Simulation summary

Cd2Zn4S3Se3 in P3m1 was studied in Stillinger-Weber (force field), where its softest optical mode frequency at q = 0 (negative if unstable) equals 41.36 cm-1.
RuCu3Co5 in I-4m2 was studied in r2SCAN, where its electronic density of states near the Fermi level (within about 0.2 eV) equals 0.676 states/eV per atom, its spin polarisation near the Fermi level equals -56.28 % and its highest spin magnetic moment among all atomic sites equals 2.000 μB.
Co3Ni4 in I4/mmm (+2.4% uniaxial deformation along [001], cell otherwise fixed) was studied in PBEsol, where its net magnetic moment μ equals 1.0 μ_B/atom.
Within EAM (force field), Ni2Mo in P63/mmc is found to have a second-order elastic constant C44 of 46.89 GPa, a Poisson's ratio (Hill) of 0.330, a longitudinal sound speed in the polycrystalline material of 5.058 km s⁻¹, a transverse elastic wave velocity in the polycrystal of 2.546 km s⁻¹ and a Debye temperature (elastic) of 363.5 K.
Fe2NiSn in P4/mmm (in the Ir2NiSn lattice) was studied in PBEsol (remark: without LO-TO splitting), where its top zone-centre optical mode equals 231 cm-1.
CClN in Pmmn (P = 4.5 GPa) was studied in PET-OMat-S+D3(BJ) (machine-learned potential), where its mean atomic volume equals 16 A^3/atom. Experiment gives CClN (Pmmn) at ambient pressure a volume of 21.63 Å³/atom (diffraction).
CoNi2Pb in P4/mmm was studied in SevenNet-l3i5 (machine-learned potential), where its arithmetic mean of the Voigt and Reuss shear moduli equals 52.20 GPa, its Young's modulus E in the Hill approximation equals 138.9 GPa, its second-order elastic constant C11 equals 184.8 GPa, its second-order elastic constant C12 equals 111.1 GPa, its second-order elastic constant C13 equals 108.8 GPa and its second-order elastic constant C33 equals 202.7 GPa.
Within r2SCAN, PtNi6Ge in P-6m2 (spins ferromagnetic) (remark: doubtful) is found to have a formation energy of -0.1 eV atom⁻¹.
V15Mn in Cmmm was studied in PET-OMat-S (machine-learned potential), where its formation energy equals 0.0 eV atom⁻¹.
Within r2SCAN, CrAl in Fd-3m is found to have a highest spin magnetic moment among all atomic sites of 2.856 μB.
HfWB2 in Amm2 was studied in PET-OMat-S (machine-learned potential), where its arithmetic mean of the Voigt and Reuss shear moduli equals 187.7 GPa, its Young's modulus E in the Hill approximation equals 452.6 GPa, its Poisson's ratio (Hill) equals 0.205, its longitudinal sound speed in the polycrystalline material equals 6.048 km s⁻¹, its transverse elastic wave velocity in the polycrystal equals 3.682 km s⁻¹ and its Debye temperature (elastic) equals 536.3 K.
Within r²SCAN+D3(BJ), tantalum diselenide in P-6m2 is found to have a mean atomic volume of 22 A^3/atom. When TaSe2 (P63/mmc) is measured, the volume is 21.75 Å³/atom (diffraction).